DFT results

[DFT (r2SCAN)] Ti4SiN2 (space group P63/mmc): volume = 12.3 Å³/atom
[hybrid DFT (HSE06)] CaFe₂I₈ (space group C2/m): theoretical least direct gap = 2.38 eV, theoretical band gap with spin-orbit coupling = 2.13 eV
[r2SCAN+rVV10] K₄Hf₅O₁₂ (space group P3̄m1): density = 6.91 g/cm³, energy above competing phases = -22 meV/atom, cohesive energy = 6.68 eV/atom
[DFT (r2SCAN)] TlNd₃Te₂ (space group Pnma): energy of the cheapest swap of two unlike atoms = 0.26 eV
[HSEsol] Ca₇MnSn₄Se₁₆ (space group C2/m): density = 4.51 g/cm³, energy above competing phases = 44 meV/atom
[DFT (r2SCAN)] (101̄)-oriented double perovskite Sr₂NdTaO₆ surface (remark: with the H2O split): adsorption energy of H2O on a metal or metalloid ion = -2.11 eV, adsorption energy of CO on a metal or metalloid ion less that of H2O = 1.73 eV
[hybrid DFT (HSE06)] PbIn₂S₄ (space group Pnma): theoretical band gap = 2.14 eV
[the study of doping limits (r2SCAN+rVV10, against HSE06's band edges)] InGaS₃ (space group Cmc2₁): n-type doping limit below the conduction-band bottom = -0.15 eV, p-type doping limit above the valence-band top = 0.61 eV
[r2SCAN+rVV10] Mn₂HfSe₆ (space group P3̄m1): elongation of the equilibrium shape = 1, flatness of the equilibrium shape = 3.67, share of the equilibrium shape on its main form of face = 58 %, mean surface energy of the equilibrium shape = 0.36 J/m², formation energy of a 5 nm particle = -0.870 eV per atom, sphericity of the equilibrium shape = 0.70
[DFT (r2SCAN)] (110)-oriented RhIr₄ surface (space group I4/m): work function = 4.85 eV
[r2SCAN+rVV10] Bi₇RhSb₂₄Se₄₈ (space group Cm): shear modulus = 10 GPa, Young's modulus = 26 GPa
[the study of a defect (r2SCAN+rVV10, against HSE06's band edges)] PbSnTe₂ (space group P4/mmm), cadmium in an interstitial position: defect's formation energy in mid-gap, under the growth that favours it = 1.77 eV, interstitial's formation energy in mid-gap, from its element = 1.30 eV
[r2SCAN+rVV10] ZnN₂H₄Te (space group P1): density = 3.66 g/cm³, cohesive energy = 3.14 eV/atom
[hybrid DFT (HSE06)] Ta₃GeC₂ (space group P6₃/mmc): theoretical band gap = 0.00 eV
[DFT (r2SCAN)] Mn₅Co₆Ge (space group Immm): largest atomic moment = 3.09 μB, magnetisation = 1.78 T, size of the spin polarisation at Fermi level = 99 %, lead of parallel spins over the best other order = 51 meV per magnetic atom
[r2SCAN+rVV10] Sc₂Fe₃Ru (space group P6₃/mmc), neutral missing iron atom, at the Fe-rich extreme: formation energy = 2.38 eV
[r2SCAN+D4] Ge4Se9 (space group Pca21): exfoliation energy = 10.7 meV/Å²
[DFT (r2SCAN)] Mn₃Al₂Ge (space group C2/m): bulk modulus = 104 GPa
[DFT (r2SCAN)] ZrAs (space group Fm-3m), no spin: theoretical band gap = 0.00 eV [measured: ZrAs (P63/mmc): band gap 0 eV (metallic, no gap)]
[the study of a defect (r2SCAN, against HSE06's band edges)] YWN₃ (space group C2/c), vanadium at the tungsten position: defect's formation energy in mid-gap, under the growth that favours it = 1.45 eV
[DFT (r2SCAN)] Sr₈Hg₈SeS₁₅ (space group P1): volume = 30.6 Å³/atom
[HSE06+D3] CaMg₂As₂ (space group P3̄m1): theoretical band gap = 1.81 eV
[hybrid DFT (HSE06)] CdAl₄As₄S (space group R3m): complexity factor of the holes in HSE06 = 1.2, hole mass in HSE06, in the lightest direction = 0.40 mₑ, hole mass in HSE06, in the heaviest direction = 12.12 mₑ, least vertical distance from the holes' band to the next, near its edge, in HSE06 = 0.11 eV, assured complexity factor of the holes in HSE06 = 1.2, assured density-of-states mass of the holes in HSE06 = 0.68 mₑ
[RPBE] (111)-oriented TaNbW₂B₄ surface (space group Pmm2): adsorption energy of O by RPBE = -1.096 eV